## mercury nickel oxide (Hg3NiO4) in P63mc, no. 186
r2SCAN results
largest local spin magnetic moment μ_spin: 1.780 Bohr magnetons

## mercury chromium oxide (HgCrO2) in Pnma, no. 62
r2SCAN results
largest local spin magnetic moment μ_spin: 2.880 Bohr magnetons

## Li4Nb3Mn3Te2O16 in Cm, +2.4% uniaxial strain along [010]
HSE06 results
remark: not the ground state
largest local spin magnetic moment μ_spin: 4.153 Bohr magnetons

## potassium manganese sulfide (KMnS2) in C2/c, no. 15
HSEsol results
largest local spin magnetic moment μ_spin: 2.082 Bohr magnetons

## magnesium manganese telluride (MgMnTe2) in Cm, no. 8, +2.25% uniaxial strain along [001]
AM05 results
largest local spin magnetic moment μ_spin: 4.287 Bohr magnetons

## Cs3VGe2O7 in C2/c, no. 15
r2SCAN results
largest local spin magnetic moment μ_spin: 1.820 Bohr magnetons

## Cs2TlNiF6 in Fm-3m
r2SCAN results
largest local spin magnetic moment μ_spin: 1.620 Bohr magnetons

## BaMnO3 in P63mc
PBEsol+U results
largest local spin magnetic moment μ_spin: 2.708 Bohr magnetons
observed: BaMnO3 (P63/mmc): ordered moment 1.31 μB (for Mn, 1.7 K, neutron powder diffraction)